| crystal | space group | system | theory | remark | highest-frequency Γ mode without LO–TO splitting [cm^-1] | measured |
|---|---|---|---|---|---|---|
| scheelite-type KO4I | - | - | MACE-MPA-0 (machine-learned potential) | without LO-TO splitting | 798 | - |
| TiSrN2 | #187 | - | SevenNet-l3i5 (machine-learned potential) | without LO-TO splitting | 609 | - |
| zinc-blende Sn0.5Ge0.5 | - | at 1 GPa | DFT (PBEsol) | without LO-TO splitting | 235 | - |
| WZ aluminium arsenide | - | - | WC | without LO-TO splitting | 358 | AlAs (zinc blende, F-43m): highest zone-centre phonon 363 cm⁻¹ (Raman) |
| zinc-blende gallium monoarsenide | #216 | - | PET-OMat-S (machine-learned potential) | without LO-TO splitting | 252 | highest zone-centre phonon 269 cm⁻¹ (far-infrared ellipsometry) |
| HgCd2S3 | #44 | - | DFT (r2SCAN) | without LO-TO splitting | 288 | - |
| RuReV2 | #225 | - | vdW-DF-C09 | without LO-TO splitting | 258 | - |
| TaW2Ti | Pmmm | - | DFT (PBEsol) | without LO-TO splitting | 285 | - |
| rock-salt lithium chloride | #225 | - | MACE-MPA-0 (machine-learned potential) | without LO-TO splitting | 193 | LiCl (Fm-3m): highest zone-centre phonon 201 cm⁻¹ (film, far-infrared transmission) |
| tetragonal barium metatitanate | #99 | +2.4% uniaxial deformation along [001] | rigid-ion Morse (force field) | doubtful; without LO-TO splitting | 644 | unstrained BaTiO3 (P4mm): highest zone-centre phonon 515 cm⁻¹ (single crystal, Raman) |
| SnPbSr2O6 | #123 | - | DFT (LDA) | without LO-TO splitting | 751 | - |
| ordered CaS0.5Se0.5 | #187 | - | DFT (PBEsol) | without LO-TO splitting | 233 | - |
| zinc-blende Si0.5Ge0.5 | - | under biaxial strain of +1% in the (001) plane | GFN1-xTB (tight binding) | without LO-TO splitting | 326 | Si0.5Ge0.5 (diamond-type random alloy, Fd-3m): highest zone-centre phonon 490 cm⁻¹ (film, 300 K, Raman scattering) |
| HfSiO4 | F-43m | -1% biaxial strain in the (001) plane | DFT (PBE) | without LO-TO splitting | 1063 | unstrained HfSiO4 (I41/amd): highest zone-centre phonon 1018 cm⁻¹ (Raman spectroscopy) |
| GaBaAgF6 | #149 | - | DFT (PBE) | without LO-TO splitting | 489 | - |
| MoSSe | - | 2D sheet, +3% equibiaxial in-plane strain | PET-OMat-S (machine-learned potential) | without LO-TO splitting | 405 | - |
| LuGaAl2O6 | R3 | - | MACE-MPA-0+D3(BJ) (machine-learned potential) | without LO-TO splitting | 699 | - |
| wurtzite aluminium nitride | - | -2.4% (0001) biaxial strain, out-of-plane dimension fixed | DFT (LDA) | without LO-TO splitting | 770 | AlN (F-43m): highest zone-centre phonon 646 cm⁻¹ (film, infrared spectroscopic ellipsometry) |
| trigonal Te | P3121 | +0.8% biaxial strain in the (0001) plane | PBE+D3(BJ) | without LO-TO splitting | 128 | unstrained Te (crystalline tellurium, P3121): highest zone-centre phonon 142 cm⁻¹ (Raman scattering) |
| Be2Li2GeS | #99 | - | DFT (LDA) | doubtful; without LO-TO splitting | 563 | - |
| ordered Ge0.125Si0.875 | #6 | +2.4% axial strain along [001] at fixed cross-section | DFT (PBEsol) | without LO-TO splitting | 488 | - |
| TaSnSe4 | P2/m | - | rev-vdW-DF2 | without LO-TO splitting | 207 | - |
| scandium diboride | #191 | at the lattice parameters of YB2 | DFT (r2SCAN) | without LO-TO splitting | 554 | - |
| VCsBr3 | #194 | under biaxial strain of +3% in the (10-10) plane | DFT (r2SCAN) | not the ground state; without LO-TO splitting | 260 | - |